Calculated properties

1. SrCa2H4Te [P4/mmm], gap: HSE06, wavelength: 589, thickness: 500: r2SCAN with independent particles and HSE06's gap, where absorption reaches 1 per μm (remark: by direct transitions alone, 1.60 eV above the indirect gap) photon energy at which the absorption coefficient reaches 1 μm⁻¹ 2.68 eV
2. Cs5FeO4 [Cmc21]: r2SCAN+rVV10 mass density 4.88 g/cm³, atomisation energy per atom 3.49 eV/atom
3. indium oxychloride (InOCl) [#59]: HSEsol calculated VBM–CBM gap 4.14 eV
4. Rb<sub>3</sub>(OH)<sub>3</sub>·2H<sub>2</sub>O [#6]: HSE06 calculated direct band gap 5.64 eV
5. zinc telluride (ZnTe) [#136]: HSEsol net magnetization 0.00 Bohr magnetons per atom
6. K2LaNbO4(O2) [P-421m]: HSE06 calculated direct band gap 5.11 eV
7. Ra2CoNbO6 [I4/mmm]: r2SCAN+U net magnetization 0.00 Bohr magnetons per atom
8. monoclinic Na3HoCl6 [P2_1/c, No. 14]: r2SCAN+rVV10 ΔH<sub>f</sub> -2.37 eV/atom
9. La<sub>4</sub>PdO<sub>7</sub> [#12]: r2SCAN+rVV10 volume per atom 15.3 Å3/atom [measured: volume = 15.51 Å³/atom (diffraction)]
10. AgCuBr<sub>4</sub> [#84]: r2SCAN+rVV10 net magnetization 0.00 Bohr magnetons per atom
11. Li4Ba7Co4O17 [P-43m]: r2SCAN+U mass density 4.54 g/cm³, energy above the lowest-energy combination of other phases 121 meV/atom
12. AuTeCl<sub>7</sub> [#2]: r2SCAN+D4 volume per atom 28.7 Å3/atom [measured: volume = 28.47 Å³/atom (diffraction)]